DFT results

Ni2ReSn in Fm-3m, using the Ni2MnSn cell parameters / PBE / density of states within about 0.2 eV of the Fermi level 0.988 states/eV per atom / mean Fermi velocity 2.403 10⁵ m/s / spin polarisation near the Fermi level -11.69 % / largest spin moment on one atom 1.041 μB
rutile NiF2 in P4_2/mnm / PBE / volume 11.5 Å³/atom; vs observed: volume 11.12 Å³/atom (diffraction)